{"compound": "Sc5AlN6", "space_group": "C2/m", "method": "DFT-r2SCAN", "enthalpy of formation [eV atom⁻¹]": -2.03}
{"compound": "HfCrN2 (hafnium chromium nitride)", "space_group": "P4/mmm", "method": "RPBE", "enthalpy of formation [eV atom⁻¹]": -0.91}
{"compound": "ordered RbTa0.5Nb0.5O3", "space_group": "Pm", "method": "BLYP", "remark": "doubtful: it includes the strain energy of another functional's geometry", "enthalpy of formation [eV atom⁻¹]": -2.69}
{"compound": "ordered Ba0.5Ca0.5Mg2Bi2", "space_group": "P2/m", "method": "DFT-PBEsol", "enthalpy of formation [eV atom⁻¹]": -0.60}
{"compound": "ordered CoNiGe0.5Si1.5", "space_group": "Pm", "method": "DFT (LDA)", "remark": "doubtful: it includes the strain energy of another functional's geometry", "enthalpy of formation [eV atom⁻¹]": -0.55}
{"compound": "ordered Al0.25In0.75P", "space_group": "P-43m", "method": "DFT-r2SCAN", "enthalpy of formation [eV atom⁻¹]": -0.46}
{"compound": "pre-perovskite PTO", "space_group": "I4/m", "method": "MACE-MPA-0 (machine-learned potential)", "enthalpy of formation [eV atom⁻¹]": -2.47, "expt.": "PbTiO3 (P4mm): formation enthalpy = -1191 kJ/mol (single crystal, 298 K, Knudsen effusion mass spectrometry with DSC heat capacities)"}
{"compound": "Pb2SrCl6 (lead strontium chloride)", "space_group": "I4/mmm", "method": "DFT-r2SCAN", "enthalpy of formation [eV atom⁻¹]": -1.70}
{"compound": "Hf2ZrO6 (hafnium zirconium oxide)", "space_group": "P-3m1", "method": "DFT-PBE", "enthalpy of formation [eV atom⁻¹]": -3.45}
{"compound": "Sc2YN3", "space_group": "C2/m", "method": "SevenNet-0 (machine-learned potential)", "enthalpy of formation [eV atom⁻¹]": -1.84}
{"compound": "Au2BiSbSe4", "space_group": "Cc", "method": "DFT-PBE", "enthalpy of formation [eV atom⁻¹]": -0.18}
{"compound": "KInCu2O4 (potassium indium copper oxide)", "space_group": "Amm2", "method": "revTPSS", "remark": "doubtful: it includes the strain energy of another functional's geometry", "enthalpy of formation [eV atom⁻¹]": -0.75}
{"compound": "LiAgTa2O6 (lithium silver tantalum oxide)", "space_group": "R3", "method": "WC", "remark": "doubtful: it includes the strain energy of another functional's geometry", "enthalpy of formation [eV atom⁻¹]": -2.36}
{"compound": "Y2InN3", "space_group": "Immm", "method": "PET-OMAD-S (machine-learned potential)", "enthalpy of formation [eV atom⁻¹]": -1.19}
{"compound": "In4ScAlN6 (indium scandium aluminum nitride)", "space_group": "P3m1", "method": "DFT-PBEsol", "remark": "doubtful", "enthalpy of formation [eV atom⁻¹]": -0.47}
{"compound": "KVS2 (potassium vanadium sulfide)", "space_group": "R3m", "method": "DFT-PBE", "remark": "doubtful: it includes the strain energy of another functional's geometry", "enthalpy of formation [eV atom⁻¹]": -0.99}
{"compound": "Si6C5Ge", "space_group": "P3m1", "method": "rVV10", "enthalpy of formation [eV atom⁻¹]": -0.05}
{"compound": "InAl5N6 (indium aluminum nitride)", "space_group": "R32", "method": "revPBE", "enthalpy of formation [eV atom⁻¹]": -0.81}
{"compound": "cubic perovskite CsHgF3", "method": "PBE+D3(BJ)", "remark": "doubtful: it includes the strain energy of another functional's geometry", "enthalpy of formation [eV atom⁻¹]": -2.07}
{"compound": "AgCoSn intermetallic", "space_group": "I4/mmm", "method": "DFT-PBEsol", "enthalpy of formation [eV atom⁻¹]": 0.19}
{"compound": "MnFePtNi", "space_group": "Pmmm", "method": "DFT-PBEsol", "enthalpy of formation [eV atom⁻¹]": -0.17}
{"compound": "Pb2ZrTiO6", "space_group": "P4mm", "method": "PW91", "enthalpy of formation [eV atom⁻¹]": -2.49}
{"compound": "PdIn intermetallic", "space_group": "R-3m", "method": "DFT-PBE", "enthalpy of formation [eV atom⁻¹]": -0.36, "expt.": "PdIn (Pm-3m): formation enthalpy = -0.6364 eV/atom (powder, 320 K, liquid-tin solution calorimetry)"}
{"compound": "Nb6PtAl intermetallic", "space_group": "Pm-3", "method": "MACE-MPA-0 (machine-learned potential)", "enthalpy of formation [eV atom⁻¹]": -0.33}